* ilmenite nickel titanate [R-3]: PBEsol+U (remark: not the ground state) highest spin magnetic moment among all atomic sites 1.737 μB; vs experimental value: ordered moment = 2.25 μB (for Ni)
* 6H-zinc sulfide, neutral zinc on the sulfur site (Zn_S) (site 1 of 3), 36-site supercell: GGA-PBEsol (remark: doubtful: the moment doesn't fit the electron count, so bands are partly filled on this k-mesh) total magnetic moment per cell 1.875 μB, highest spin magnetic moment among all atomic sites 0.263 μB
* ordered Na0.5Li0.5NbO3 [R3], titanium incorporated on the niobium sublattice (Ti_Nb) (site 1 of 2), x_Ti = 12.5%: GGA-PBE a-axis lattice constant 5.391 Å, c lattice constant 13.96 Å, average distance from the dopant site to its 3 nearest neighbors 1.866 Å, relative change in volume per atom -0.398 %
* vanadium digermanide (0001) surface [P6_222], 8.8 Å thick film: GGA-PBEsol mean density of states in a window of roughly ±0.2 eV centred on EF 0.801 states/eV per atom, spin polarization near EF 1.24 %, highest spin magnetic moment among all atomic sites 1.205 μB
* TiSi5C6 [P3m1], In substituting for Ti, 1 in 4: SCAN (remark: doubtful: the moment doesn't fit the electron count, so bands are partly filled on this k-mesh) total magnetic moment per cell 0.808 μB, highest spin magnetic moment among all atomic sites 0.109 μB
* Sn3GeSi2 [P3m1], neutral germanium on the silicon site (Ge_Si) (next to 4 Sn), 24-atom simulation cell, with respect to the elemental phases: SevenNet-0 (machine-learned potential) E_f -0.27 eV
* InAlO3 [P63/mmc], F substituting for O (4-fold site), 1 in 18: GGA-PBEsol energy of substitution 0.88 eV
* MnP-type tungsten phosphide [Pnma]: MACE-MPA-0 (machine-learned potential) formation enthalpy -0.42 eV per atom